First-principles data

At the mBJ level, Ba2ZnSb2 (No. 72) (+0.5% (001) biaxial strain) shows a theoretical band-gap energy of 0.84 eV. At the PET-OMAD-S (machine-learned potential) level, Ag3Li3Sn2 (No. 25) (remark: without LO-TO splitting) shows a highest Γ-point phonon frequency of 398 cm-1. At the PET-OMat-S (machine-learned potential) level, NaCl-type CuO (at the lattice parameters of NiO) shows an isotropic shear modulus μ (Hill approximation) of 12.97 GPa, a polycrystalline Young's modulus (Hill) of 37.89 GPa, a c11 of 172.4 GPa, a c12 of 155.9 GPa, a c44 of 17.60 GPa and a ν_H of 0.461. When unstrained CuO (C2/c) is measured, the shear modulus is 47 GPa (polycrystal, measured elastic data extrapolated to full density), the Young's modulus is 125 GPa (polycrystal, measured elastic data extrapolated to full density) and the Poisson's ratio is 0.31 (polycrystal, measured elastic data extrapolated to full density). At the SevenNet-l3i5 (machine-learned potential) level, Co2FeTl (Fm-3m) shows a formation energy from the elements of 0.32 eV atom⁻¹. According to EAM (force field), Fe7Ni (No. 229) (+0.8% (111) biaxial strain) has an average volume per atom of 11.6 Å³ per atom. According to PBE0@PBE, K4SnS4 (No. 215) (-1.5% (001) biaxial strain) has a theoretical direct gap E_g,dir of 3.633 eV. According to PBEsol, ordered HfGe0.5Si0.5O4 (No. 82) (+2.4% (110) biaxial strain) has an average in-plane normal stress (+ tensile, − compressive) of 9.014 GPa. At the PET-OMAD-S (machine-learned potential) level, SrAg2Zn2 (No. 139) (remark: without LO-TO splitting) shows a highest Γ-point phonon frequency of 193 cm-1.